Formula & Space group & System & Functional & Remark & Result & experiment \\
\hline
Ta2Cr3Si & P6_3/mmc & - & r²SCAN & - & net moment 0.00 μB per atom & - \\
In2AlN3 & Cmc2_1 & - & r²SCAN & - & mean electron mass 0.17 electron masses & - \\
Bi12ZrO20 sillenite & - & - & r²SCANh & - & volume 16.3 Å³ per atom & - \\
InSe & I4/mmm & (110) surface & r²SCAN+rVV10 & - & surface energy 0.39 J/m² & - \\
VFeAs2 & P2_1/m & - & r²SCAN & - & net moment 0.00 μB per atom & - \\
LaYPd4 & F-43m & spin-orbit: if heavy & r²SCAN & - & phonon-limited resistivity at 300 K along the best direction in r2SCAN, with any correction for spin-orbit coupling 59.12 μΩ cm; ratio of the highest to the lowest resistivity by direction in r2SCAN, with any correction for spin-orbit coupling 1.00; phonon-limited resistivity at 77 K by Ziman's formula in r2SCAN, with any correction for spin-orbit coupling 13.83 μΩ cm; rise of the phonon-limited resistivity with temperature at 300 K 0.338 % per K; Drude lifetime of the electrons at 300 K in r2SCAN, with any correction for spin-orbit coupling 9.9 fs; plasma energy in r2SCAN, with any correction for spin-orbit coupling 2.89 eV & - \\
triiron silicide & Pm-3m & - & r²SCAN & - & shear modulus 79 GPa; Young's modulus 206 GPa & Fe3Si (Fm-3m): shear modulus 88 GPa (experimental value quoted from Rausch and Kayser), Young's modulus 200 GPa (polycrystal, 293 K, flexural resonance) \\
Bi3TeS2(0001) surface & P-3m1 & - & r²SCAN+rVV10 & - & work function 5.27 eV & - \\
TiPtSi & Pnma & - & r²SCAN & - & shear modulus 105 GPa; Young's modulus 268 GPa & - \\
Sc4SeS5 & C2/m & - & r²SCAN & - & bulk modulus 57 GPa & - \\
HfZrTaW3(0001) surface & R3m & - & r²SCAN & - & surface energy 3.14 J/m² & - \\
ZrPt8 & I4/mmm & - & r²SCAN & - & volume 15.7 Å³ per atom & - \\
AgZnInSe3 & Cm & - & r²SCAN & - & electron-phonon coupling λ with 0.1 holes per atom in r2SCAN 0.16; logarithmic mean energy of the phonons that couple with 0.1 holes per atom in r2SCAN 7.6 meV; superconducting temperature by anisotropic theory with 0.1 holes per atom in r2SCAN 0.0 K; superconducting temperature with 0.1 holes per atom in r2SCAN 0.0 K & - \\
Pd4Sn & I4/m & - & G0W0@r²SCAN & - & lifetime of electrons at 2 eV by G0W0 8.9 fs; inelastic mean free path of electrons at 2 eV by G0W0 9.3 nm; inelastic mean free path of electrons at 5 eV by G0W0 2.21 nm; lifetime of holes at 2 eV by G0W0 3.2 fs; inelastic mean free path of holes at 2 eV by G0W0 0.7 nm & - \\
Fe6ZnInN2 & R-3m & - & r²SCAN, with independent particles & - & film's extinction coefficient k at 193 nm 2.05; film's refractive index n at 193 nm 1.46; thickness for an optical density of 3 at 193 nm 53 nm & - \\
CdZnTe2 & I-42d & - & full matrix elements in PBEsol, on HSE06's bands & - & hole mobility from full matrix elements 120 cm²/(V s) & - \\
WRh(100) surface & Pmma & - & r²SCAN & - & surface energy 2.64 J/m² & - \\
Y4N2S3 & C2/m & - & Boltzmann equation in the hybrid HSE06 & - & share of the lattice thermal conductivity that is tunnelling between modes at 300 K by the Boltzmann equation in HSE06 1.59 %; ratio of the best direction's lattice thermal conductivity to the worst's at 300 K by the Boltzmann equation in HSE06 2.08; lattice thermal conductivity in its worst direction at 300 K by the Boltzmann equation in HSE06 6.44 W/(m K); mean width of the phonons, as a share of their frequency, at 300 K by the Boltzmann equation in HSE06 1.04 %; mean lattice thermal conductivity at 300 K by the Boltzmann equation in HSE06 8.94 W/(m K); mean lattice thermal conductivity in HSE06 at 300 K in grains of 20 nm 3.13 W/(m K) & - \\
CuPdS2 & Pmna & temperature: 300 & Boltzmann equation in PBEsol & without scattering by electrons; metallic, and in good metals electrons carry most of the heat; the lattice part leaves out scattering by electrons, so may be too high & mean lattice thermal conductivity at 300 K by the Boltzmann equation in PBEsol 13.70 W/(m K); lattice thermal conductivity in its worst direction at 300 K by the Boltzmann equation in PBEsol 11.73 W/(m K); ratio of the best direction's lattice thermal conductivity to the worst's at 300 K by the Boltzmann equation in PBEsol 1.39 & - \\
MgAg6Sn & P4/mmm & - & GGA-PBEsol & - & net moment 0.00 μB per atom & - \\
Ag2CuSbSe4 & I-4 & - & r²SCAN & only rough, in a semimetal & ratio of the second-greatest to the greatest of the three principal plasma energies 0.76 & - \\
CaHf(BO3)2(10-17) surface & R-3 & - & r²SCAN & - & surface energy 0.93 J/m² & - \\
Er2CuCd & Fm-3m & - & r²SCAN & - & volume 22.5 Å³ per atom & - \\
NbI2Br2 & Immm & - & r²SCAN+rVV10 & - & volume 32.7 Å³ per atom & - \\